Computed values

With rev-vdW-DF2, we obtain for trigonal Sc₂Ge₂Te₅ (P3̄m1) (under biaxial strain of -0.75% in the (0001) plane) a strain along the (0001) plane normal of 0.510 %.
With DFT-LDA, we obtain for LiWO2 (R-3m) (remark: doubtful) a mean Fermi speed of 8.347 10⁵ m/s.
With SevenNet-l3i5 (machine-learned potential), we obtain for Ru2PtNiSi8 (R3m) a volume of 14.8 Å³ per atom.
With DFT (PBE), we obtain for cubic EuPd₂ (Fd3̄m) a net magnetic moment μ of 2.33 μ_B/atom. Experiment gives EuPd2 (Fd-3m) a net moment of 2.33 μB/atom (by magnetisation measurements, on a single crystal).
With DFT (PBE), we obtain for orthorhombic In₂GaAs₃ (C222₁) (in the unit cell of In₂GaSb₃) an average distance from each atom to its closest neighbor of 2.760 angstrom and a mean As-site bond distance (CN = 4) of 2.814 angstrom.
With PET-OMAD-S (machine-learned potential), we obtain for monoclinic HfPt₃Si₄ (Pm) a volume of 15.7 Å³ per atom.
With DFT (PBE), we obtain for 2H-YCuO2 (P63/mmc) a volume of 15.6 Å³ per atom.
With SevenNet-0 (machine-learned potential), we obtain for LiLaTiNbO6 (F-43m) an E_f of -2.81 eV per atom.
With DFT (PBEsol), we obtain for rutile (TiO₂) a volume of 10.3 Å³ per atom. As measured, TiO2 (P42/mnm) has a volume of 10.38 Å³/atom (diffraction).
Calculations on trigonal Ta₂Si₃C₅ (P3m1) (+1.5% strain applied along the [0001] axis) with rev-vdW-DF2 yield a mean density of states in a window of roughly ±0.2 eV centred on EF of 0.230 states/eV per atom.
Calculations on orthorhombic Ga₂BAs₃ (Imm2) (under biaxial strain of -3% in the (010) plane) with DFT (PBE) (remark: without LO-TO splitting) yield a highest phonon wavenumber at q = 0 (without LO–TO splitting) of 596 cm^-1.
With r2SCAN meta-GGA, we obtain for MnLi (Pm-3m) a maximum atom-resolved spin moment of 4.224 μ_B.
With PBE+D3, we obtain for Ag2IBr (P4/mmm) an energy relative to the P4/nmm ordering of 1.248 meV per atom.
With SevenNet-0 (machine-learned potential), we obtain for orthorhombic KScZr₂O₆ (Pmm2) an E_f of -3.02 eV per atom.
Calculations on orthorhombic V₂B₃ (Cmcm) with DFT (PBE) yield a distance from vanadium to the furthest atom in its first coordination sphere of 2.361 angstrom.
With PET-MAD-S 1.6+D3(BJ) (machine-learned potential), we obtain for Bi2S3 (R-3m) (+0.75% biaxial strain in the (0001) plane) a lowest zone-center optical phonon frequency (negative if imaginary) of 40.51 cm^-1.
With revPBE, we obtain for vacancy-ordered double perovskite Rb2WCl6 (Fm-3m) (-1% biaxial strain in the (111) plane) a mean density of states in a window of roughly ±0.2 eV centred on EF of 1.436 states/eV per atom.
Calculations on hexagonal GaS (P6̄m2) (in the unit cell of GaSe) with HSE06@PBE yield a theoretical direct band gap of 1.602 eV. Experimentally, unstrained GaS (phase not stated) has a smallest direct gap of 3.05 eV (single crystal, 77 K).
With DFT (PBEsol), we obtain for α-Pt₂Si (+1.2% strain applied along the [100] axis) (remark: without LO-TO splitting) a highest phonon wavenumber at q = 0 (without LO–TO splitting) of 342 cm^-1.
Calculations on hcp Al (P6₃/mmc) (+4.5% shear deformation between [11̄00] and [112̄0]) with PET-OMAD-S (machine-learned potential) yield a lowest zone-center optical phonon frequency (negative if imaginary) of 146.5 cm^-1.
With r2SCAN+rVV10, we obtain for tetragonal CeMgBiSb (P4/nmm) a net magnetic moment μ of 0.40 μ_B/atom.
Calculations on 2H-WSe₂ (+2% strain applied along the [112̄0] axis) with CHGNet 0.3.0+D3(BJ) (machine-learned potential) yield a strain energy of 2.953 meV per atom and a stress along the uniaxial loading direction (positive for tension) of 2.284 GPa.
Calculations on tetragonal Zr₂VIn₂ (P4/mbm) with DFT (PBE) yield an E_f of 0.01 eV per atom.
Calculations on trigonal CdZn₃S₄ (P3m1) with HSE06@PBE yield a theoretical direct band gap of 2.543 eV. As measured, Cd0.25Zn0.75S (alloy, P63mc) has a band gap of 3.2 eV (film, optical absorption).